First-principles data

CaGa2 (space group P63/mmc, No. 194) by DFT (PBEsol) → density 4.869 g/cm³, mean distance to the nearest neighbour 2.741 Å, lattice constant a 4.430 Å, lattice constant c 7.205 Å, mean distance from the Ga site to its 10 nearest neighbours 2.971 Å; vs experiment: a = 4.471, c = 7.392 Å (Guinier powder XRD)
MgZn3O4 (space group Amm2, No. 38), (010) in-plane biaxial strain of -2.4% by rigid-ion Morse (force field) → energy relative to the unstrained cell 9.807 meV/atom, mean in-plane stress, positive in tension -5.434 GPa
TaNbMo2 (space group P2/m, No. 10), [100] axis strained uniaxially by +3.6% by PET-MAD-S 1.6 (machine-learned potential) → volume 16.9 Å³/atom
BaFCl (space group P4/nmm, No. 129), ε_biax = -1.5% in the (100) plane, all other strains zero by HSE06@PBE → computed smallest direct gap 6.775 eV
Sn3GeO4 (space group P21, No. 4), (010) in-plane biaxial strain of -2% by rev-vdW-DF2 → lattice constant a 3.786 Å, lattice constant b 11.81 Å, lattice constant c 6.282 Å, density 5.825 g/cm³, mean distance to the nearest neighbour 2.043 Å, shortest distance from Ge to its first shell of neighbours 1.930 Å
Y2GeSiO7 (space group Cm, No. 8), [001] axis strained uniaxially by +1.5% by r2SCAN meta-GGA → lattice constant a 6.922 Å, lattice constant b 9.012 Å, lattice constant c 4.920 Å, density 4.321 g/cm³, mean distance to the nearest neighbour 1.782 Å, shortest distance from Ge to its first shell of neighbours 1.737 Å
B2 CsI by DFT-LDA → computed smallest direct gap 4.012 eV; vs experiment: band gap 6.1 eV (CsCl type, mostly low-temperature values)
Ga5AlP6 (space group C222), +1.2% biaxial strain in the (001) plane by GLLB-SC → mean electron mass 0.32 m_e